{"formula": "Sc3Ir2Ag3", "sg": "P-62m, #189", "xc": "r²SCAN+SOC", "average volume per atom [Å³/atom]": 18.3}
{"formula": "Nb3Ru5Ni4", "sg": "Pmmm, #47", "case": "biaxial ε∥ = -2%, (100) plane", "xc": "HSE06", "near-Fermi-level density of states (DOS, window half-width ≈ 0.4 eV) [states/eV per atom]": 0.508, "elastic strain energy [meV per atom]": 14.31, "average in-plane stress (tensile positive) [GPa]": -9.033}
{"formula": "Zr4Si2CN", "sg": "P-3m1, #164", "xc": "r²SCAN", "incompressibility [GPa]": 165}
{"formula": "Mg7MnO8", "sg": "P4/mmm", "case": "+1% uniaxial strain along [110]", "xc": "PBEsol", "max. atomic spin moment ms [Bohr magnetons]": 4.372, "elastic strain energy [meV per atom]": 0.761, "uniaxial stress σ (positive in tension) [GPa]": 2.798}
{"formula": "Sc2VAsO8", "sg": "Amm2, #38", "xc": "HSE06", "computed electronic band gap [eV]": 4.93}
{"formula": "VFeNi2", "sg": "P4/mmm", "case": "+1% biaxial strain in the (001) plane", "xc": "LDA (VWN)", "remark": "doubtful", "net spin moment [μ_B/atom]": 0.21}
{"formula": "Ga2PAs", "sg": "Cm, #8", "case": "biaxial ε∥ = +2%, (010) plane", "xc": "PBEsol", "remark": "without LO-TO splitting", "top zone-centre optical mode [cm-1]": 346}
{"formula": "AlTa2Nb4", "sg": "C2/m, #12", "xc": "PET-OMat-S (machine-learned potential)", "modulus of rigidity (Hill average) [GPa]": 38.21, "modulus of elasticity (Hill average) [GPa]": 106.1, "Poisson's ratio (Voigt–Reuss–Hill average)": 0.388, "longitudinal sound velocity vl (polycrystalline) [km s⁻¹]": 4.576, "polycrystalline transverse sound velocity [km s⁻¹]": 1.954, "θD^el [K]": 250.8}
{"formula": "K5AgAs2", "sg": "R-3m, #166", "xc": "r²SCAN", "modulus of rigidity (Hill average) [GPa]": 8.18, "modulus of elasticity (Hill average) [GPa]": 21.57, "C11 [GPa]": 36.14, "C12 [GPa]": 16.71, "C13 [GPa]": 5.86}
{"formula": "SrLaFeSnO6", "sg": "Pc, #7", "xc": "vdW-DF-cx", "remark": "not the ground state", "max. atomic spin moment ms [Bohr magnetons]": 4.000}
{"formula": "RePd5Si", "sg": "P4/mmm, #123", "xc": "PET-OMat-S (machine-learned potential)", "average volume per atom [Å³/atom]": 15.2}
{"formula": "CuAuSn", "sg": "I4/mmm, #139", "xc": "HSE06", "computed electronic band gap [eV]": 0.00}
{"formula": "WCo2Ni", "sg": "P4/mmm, #123", "case": "-1.2% uniaxial deformation along [001]", "xc": "r²SCAN+rVV10", "computed electronic band gap [eV]": 0.00}
{"formula": "Sc3AsS", "sg": "P2_1/m, #11", "xc": "PBEsol", "average volume per atom [Å³/atom]": 19.7}
{"formula": "MoRu2Co", "sg": "Cmcm, #63", "xc": "r²SCAN", "remark": "doubtful: it includes the strain energy of another functional's geometry", "enthalpy of formation [eV atom⁻¹]": 0.00}
{"formula": "Sn6Ge7Pb3", "sg": "Pm, #6", "xc": "PBEsol", "computed electronic band gap [eV]": 0.00}
{"formula": "Mn3ZnSeTe3", "sg": "P3m1, #156", "xc": "MS2", "average volume per atom [Å³/atom]": 29.1}
{"formula": "FeAl", "sg": "Pm-3m, #221", "case": "uniaxial [110] strain of +2%, laterally clamped", "xc": "MS0", "computed electronic band gap [eV]": 0.00, "experiment": "unstrained FeAl (Pm-3m): band gap 0 eV (metallic, no gap)"}
{"formula": "Ba2In5Al3", "sg": "P-4m2", "case": "-0.75% biaxial strain in the (001) plane", "xc": "MACE-MPA-0 (machine-learned potential)", "elastic strain energy [meV per atom]": 0.510, "average in-plane stress (tensile positive) [GPa]": -0.401}
{"formula": "CeAg2In", "sg": "P42/mmc", "xc": "PET-OMat-S (machine-learned potential)", "incompressibility [GPa]": 55}
{"formula": "BeZnSeTe", "sg": "Ima2, #46", "xc": "PET-OMAD-S (machine-learned potential)", "modulus of rigidity (Hill average) [GPa]": 32.52, "modulus of elasticity (Hill average) [GPa]": 82.71, "ω_max(Γ) of the simulation cell [cm-1]": 507.6, "configurational energy (Pmm2 ordering taken as zero) [meV per atom]": 2.043, "Poisson's ratio (Voigt–Reuss–Hill average)": 0.272, "longitudinal sound velocity vl (polycrystalline) [km s⁻¹]": 4.445}
{"formula": "Ag4Fe2Sn2Se7S", "sg": "Pm, #6", "case": "P = 4 GPa", "xc": "PBEsol", "net spin moment [μ_B/atom]": 0.00}
{"formula": "Ag5Zn4", "sg": "I4/mmm, #139", "xc": "r²SCAN", "average volume per atom [Å³/atom]": 15.9}
{"formula": "InGa2AlAs4", "sg": "Pm, #6", "case": "-0.75% uniaxial deformation along [100]", "xc": "r²SCAN", "computed electronic band gap [eV]": 0.70}
{"formula": "Ni3Pd", "sg": "I4/mmm, #139", "xc": "EAM (force field)", "C44 [GPa]": 90.05, "Poisson's ratio (Voigt–Reuss–Hill average)": 0.328, "longitudinal sound velocity vl (polycrystalline) [km s⁻¹]": 4.945, "polycrystalline transverse sound velocity [km s⁻¹]": 2.503, "θD^el [K]": 364.7}
{"formula": "ScGeSbSe4", "sg": "R3m, #160", "xc": "SCAN", "remark": "doubtful: it includes the strain energy of another functional's geometry", "enthalpy of formation [eV atom⁻¹]": -0.79}
{"formula": "Hf2AuNiCu2In2", "sg": "P-4m2, #115", "xc": "AM05", "computed electronic band gap [eV]": 0.00}
{"formula": "Xe", "sg": "P63/mmc", "case": "at 2 GPa", "xc": "DD-r²SCANH", "computed min. direct gap [eV]": 9.411, "experiment": "Xe (Fm-3m) at ambient pressure: optical gap 8.37 eV (n=1 exciton in vacuum-ultraviolet absorption)"}
{"formula": "BaSrHf2O6", "sg": "Fm-3m", "xc": "MS1", "electron effective mass [m₀]": 0.48}
{"formula": "Cu2ZnTiS4", "sg": "I-4, #82", "xc": "AM05", "average volume per atom [Å³/atom]": 18.5}
{"formula": "Co3Ni2", "sg": "R-3m", "xc": "MACE-MPA-0 (machine-learned potential)", "remark": "without LO-TO splitting", "top zone-centre optical mode [cm-1]": 252}
{"formula": "Ba3MnSb2O6", "sg": "P-3m1, #164", "case": "P = 3 GPa", "xc": "r²SCAN", "net spin moment [μ_B/atom]": 0.37}